Compound & Symmetry & Case & Theory & Remark & Result & experimental value \\
\hline
monoclinic CBr$_4$ & - & pressure: 8 GPa & r²SCAN+D3(BJ) & - & longest distance from C to its first shell of neighbours 1.938 Å; change in volume -27.86 % & - \\
Ni$_4$Pd$_4$Fe & I4/mmm, #139 & - & EAM (force field) & - & bulk modulus 157 GPa & - \\
SnIrMnTi & F$\bar{4}$3m, #216 & - & r²SCAN & - & bulk modulus 217 GPa & - \\
CdAuLaCa & F$\bar{4}$3m, #216 & - & PET-OMAD-S (machine-learned potential) & - & formation energy -0.6 eV/atom & - \\
BiY$_4$Sb$_3$ & Cmmm, #65 & pressure: 1 GPa & GGA-PBEsol & - & density of states within about 0.2 eV of the Fermi level 0.150 states/eV per atom & - \\
AlNi$_4$Hf$_2$Mg & P$\bar{3}$m1, #164 & - & r²SCAN+rVV10 & doubtful: it includes the strain energy of another functional's geometry & formation energy -0.5 eV/atom & - \\
Li5CuO2Te & P4/mmm & - & GGA-PBEsol & - & lowest optical phonon at the zone centre (negative if imaginary) 112.2 cm⁻¹ & - \\
Sc2CuGa3 & P3m1 & - & DFT-LDA & - & volume 16 Å³/atom & - \\
Zn$_2$MgO$_3$ & P3m1, #156 & - & DSH & - & theoretical band gap 4.5 eV & Zn2MgO3 (alloy, P63mc): band gap 3.99 eV (film, optical transmission) \\
CoFeSi & Pnma, #62 & biaxially strained by +1.2% in the (010) plane & HSE & - & net magnetic moment 1.2 μB/atom & - \\
Ni$_3$VSe$_4$ & P$\bar{4}$2m, #111 & biaxially strained by +2% in the (001) plane & HSEsol & - & theoretical band gap 0.0 eV & - \\
CdSiP$_2$ chalcopyrite & - & -0.8% [110] uniaxial strain & GLLB-SC & - & hole mass (harmonic mean over directions) 0.333 m_e & unstrained CdSiP2 (chalcopyrite, I-42d): hole mass 0.7 m_e \\
ZrSi5Ge6 & P3m1 & - & GGA-PBEsol & - & density of states within about 0.4 eV of the Fermi level 0.294 states/eV per atom & - \\
Mo$_2$WO$_8$ & P$\bar{3}$m1, #164 & biaxially strained by +1% in the (001) plane & rev-vdW-DF2 & - & volume 16 Å³/atom & - \\
Cd$_3$MgS$_2$Se$_2$ & R3m, #160 & - & r²SCAN & - & formation energy -0.9 eV/atom & - \\
Co$_{10}$WCr & Cm, #8 & - & WC & doubtful & density of states within about 0.4 eV of the Fermi level 1.178 states/eV per atom; spin polarisation near the Fermi level -15.17 %; largest spin moment on one atom 1.394 μB & - \\
Ca2CuO3 & Immm & at 10 GPa & r²SCAN & - & theoretical band gap 0.0 eV & Ca2CuO3 (Immm) at ambient pressure: band gap 1.7 eV (electron spectroscopy) \\
InCuPdZr & P4$_2$/mmc, #131 & - & GGA-PBEsol & - & volume 17 Å³/atom & - \\
C20H20F6O4PS12 & P-1 & - & HSE06+D3(BJ) & - & density of states within about 0.4 eV of the Fermi level 0.059 states/eV per atom & - \\
LuLaO$_3$ & P3m1, #156 & - & r²SCAN & - & theoretical smallest direct gap 4.838 eV & LuLaO3 (perovskite, Pnma): optical gap 5.6 eV \\
InKO$_2$ & R$\bar{3}$m, #166 & - & HSE & - & theoretical band gap 3.7 eV & - \\
Mg6SeS2Te3 & P31m & - & GGA-PBEsol & - & volume 28 Å³/atom & - \\
NbTaSSe$_3$ & P$\bar{3}$m1, #164 & pressure: 8 GPa & rVV10 & - & elastic constant C33 155.4 GPa; elastic constant C44 8.75 GPa; Poisson's ratio (Hill average) 0.365 & - \\
La$_2$CI$_2$ & P$\bar{3}$m1, #164 & at the lattice parameters of Y$_2$CI$_2$ & r²SCAN+D3(BJ) & - & mean distance to the nearest neighbour 2.873 Å; mean distance from the La site to its 3 nearest neighbours 2.659 Å & - \\
NiCu$_2$Ir & I4/mmm, #139 & biaxially strained by -2.4% in the (100) plane & PET-OMat-S (machine-learned potential) & - & energy relative to the unstrained cell 7.506 meV/atom; mean in-plane stress, positive in tension -4.418 GPa & - \\
PdNiIn4 & P4/mmm & - & PET-OMat-S (machine-learned potential) & - & bulk modulus 73 GPa & - \\
GaMn$_2$AgTe$_4$ & I$\bar{4}$2m, #121 & at the lattice parameters of AgCd$_2$GaTe$_4$ & GGA-PBEsol & - & density of states within about 0.2 eV of the Fermi level 0.127 states/eV per atom; spin polarisation near the Fermi level 5.16 %; largest spin moment on one atom 4.246 μB & - \\
SrCoPdO6 & P-31m & +2% uniaxial strain along [0001], other dimensions held & r²SCAN & - & mean distance to the nearest neighbour 1.967 Å; shortest distance from Co to its first shell of neighbours 1.848 Å; longest distance from Co to its first shell of neighbours 1.848 Å & - \\
GaTiH$_6$ & R$\bar{3}$m, #166 & - & SevenNet-0 (machine-learned potential) & without LO-TO splitting & highest zone-center phonon frequency 2095 cm-1 & - \\
NbBaSbO$_6$ & P312, #149 & - & MS2 & - & mean electron effective mass 0.69 m_e & - \\
Hg2Mg3Se5 & R3m & - & SevenNet-0 (machine-learned potential) & without LO-TO splitting & highest zone-center phonon frequency 276 cm-1 & - \\
Sn$_2$Zn$_2$Au$_2$Sc$_3$ & Cm, #8 & - & SevenNet-0 (machine-learned potential) & - & formation energy -0.6 eV/atom & - \\